Simulation summary

With r2SCAN, we obtain for Cu$_{4}$MnTe$_{4}$ (C2/m, No. 12) a shear modulus of 18 GPa and a Young's modulus of 49 GPa.

With PBEsol, we obtain for TiTc2Sb (Fm-3m) a shear modulus of 105 GPa and a Young's modulus of 274 GPa.

With r2SCAN, we obtain for Y$_{3}$InN (Pm$\bar{3}$m, No. 221) a shear modulus of 70 GPa and a Young's modulus of 167 GPa.

Calculations on ZnZr$_{8}$N$_{4}$ (I4/m, No. 87) with r2SCAN yield a shear modulus of 70 GPa and a Young's modulus of 182 GPa.

With r2SCAN, we obtain for CaAl$_{12}$ (I4/mmm, No. 139) a shear modulus of 32 GPa and a Young's modulus of 85 GPa.

With r2SCAN, we obtain for AgMg$_{2}$InSe$_{4}$ (Cm, No. 8) a shear modulus of 15 GPa and a Young's modulus of 40 GPa.

With r²SCAN+U, we obtain for Ni$_{15}$CoSi$_{8}$O$_{32}$ (C2/m, No. 12) a shear modulus of 109 GPa and a Young's modulus of 281 GPa.

With PBEsol, we obtain for PtB (R$\bar{3}$m, No. 166) a shear modulus of 66 GPa and a Young's modulus of 181 GPa.

With r2SCAN, we obtain for Nd$_{3}$AlC (Pm$\bar{3}$m, No. 221) a shear modulus of 48 GPa and a Young's modulus of 117 GPa.

With r2SCAN, we obtain for Er$_{2}$Co$_{2}$Sn (Cmmm, No. 65) a shear modulus of 44 GPa and a Young's modulus of 113 GPa.

With r²SCAN+rVV10, we obtain for Sr$_{6}$Zn$_{2}$O (P2$_{1}$/c, No. 14) a shear modulus of 14 GPa and a Young's modulus of 35 GPa.

With r²SCAN+U, we obtain for CaTiO3 (R-3) a shear modulus of 67 GPa and a Young's modulus of 174 GPa. Measurements on CaTiO3 (Pnma) find a shear modulus of 106 GPa (ultrasonic interferometry).

With LDA, we obtain for HfTi5N5 (C2/m) a shear modulus of 155 GPa and a Young's modulus of 389 GPa.

With r2SCAN, we obtain for BiHgO$_{3}$ (R$\bar{3}$c, No. 167) a shear modulus of 48 GPa and a Young's modulus of 129 GPa.

Calculations on FeWO$_{4}$ (P$\bar{1}$, No. 2) with r²SCAN+U yield a shear modulus of 60 GPa and a Young's modulus of 159 GPa.

With r²SCAN+rVV10, we obtain for Ga$_{8}$BiSb$_{7}$ (F$\bar{4}$3m, No. 216) a shear modulus of 34 GPa and a Young's modulus of 83 GPa.

With r2SCAN, we obtain for ScCoB$_{4}$ (Pbam, No. 55) a shear modulus of 186 GPa and a Young's modulus of 441 GPa.

Calculations on Hf$_{6}$Os$_{7}$Al$_{16}$ (Fm$\bar{3}$m, No. 225) with r2SCAN yield a shear modulus of 76 GPa and a Young's modulus of 200 GPa.

With r2SCAN, we obtain for Ti2WPd (P4/mmm) a shear modulus of 64 GPa and a Young's modulus of 171 GPa.

Calculations on UAl$_{5}$ (Cmmm, No. 65) with r2SCAN yield a shear modulus of 42 GPa and a Young's modulus of 108 GPa.

With r²SCAN+D4, we obtain for AlC$_{4}$N$_{2}$H$_{4}$Br$_{3}$ (C2/c, No. 15) a shear modulus of 8 GPa and a Young's modulus of 19 GPa.

With r2SCAN, we obtain for BaPO$_{3}$F (P2$_{1}$/c, No. 14) a shear modulus of 24 GPa and a Young's modulus of 62 GPa.

With r2SCAN, we obtain for BaGdCl$_{5}$ (C2/c, No. 15) a shear modulus of 16 GPa and a Young's modulus of 43 GPa.

Calculations on Gd2W4O15 (P21/c) with r²SCAN+rVV10 yield a shear modulus of 29 GPa and a Young's modulus of 72 GPa.

With PBEsol, we obtain for YFe$_{2}$Si$_{2}$ (I4/mmm, No. 139) a shear modulus of 88 GPa and a Young's modulus of 221 GPa.

Calculations on ZrTa2C3 (C2/m) with r2SCAN yield a shear modulus of 217 GPa and a Young's modulus of 526 GPa.

With r²SCAN+rVV10, we obtain for CaPbSe$_{2}$ (P4/mmm, No. 123) a shear modulus of 31 GPa and a Young's modulus of 79 GPa.

With r2SCAN, we obtain for GaSnO(BO$_{3}$) (Pnma, No. 62) a shear modulus of 54 GPa and a Young's modulus of 135 GPa.

With r²SCAN+U+rVV10, we obtain for β′-MoO$_{3}$ a shear modulus of 30 GPa and a Young's modulus of 75 GPa.

With r2SCAN, we obtain for DyCd5 (Cmmm) a shear modulus of 26 GPa and a Young's modulus of 67 GPa.

Calculations on MnP-type PdSi (Pnma) with LDA yield a shear modulus of 71 GPa and a Young's modulus of 188 GPa.

Calculations on Hf3ZrO (Cm) with r²SCAN+rVV10 yield a shear modulus of 65 GPa and a Young's modulus of 169 GPa.